KClF4 (I4/mcm): theory against experiment

Lattice constant a: calculated: DFT-r2SCAN 6.061 Å | experiment: 6.037 Å (single crystal, 100 K, single-crystal X-ray diffraction); 6.18 Å (KBrF4 type)